Calculated properties

Calculations on Ba2CuPdO4 (space group C2/m) with DFT-r2SCAN yield a maximum atomic magnetic moment μ_max of 0.55 μB, a magnetisation μ0M of 0.00 T and an energy change from FM to the most stable non-FM ordering of -44.7 meV per magnetic atom.
Calculations on triclinic Mo3NbO8 (space group P1) with DFT-r2SCAN (remark: the magnetic order is undecided) yield a maximum atomic magnetic moment μ_max of 0.29 μB, a magnetisation μ0M of 0.06 T and an absolute DOS spin polarization at EF of 7 %.
Calculations on ZnV2O4 (space group Fd-3m) with DFT-PBE yield a maximum atomic magnetic moment μ_max of 1.35 μB, a magnetisation μ0M of 0.00 T and an energy change from FM to the most stable non-FM ordering of -65 meV per magnetic atom. In the lab, it shows an ordered moment of 0.65 μB (for V, in the slightly tetragonal phase below 51 K, at 1.8 K, by neutron diffraction, on a powder).
Calculations on SrCaCo2O5 (space group Pmc21) with DFT-r2SCAN yield a maximum atomic magnetic moment μ_max of 2.69 μB, a magnetisation μ0M of 0.10 T and an energy change from FM to the most stable non-FM ordering of -86 meV per magnetic atom.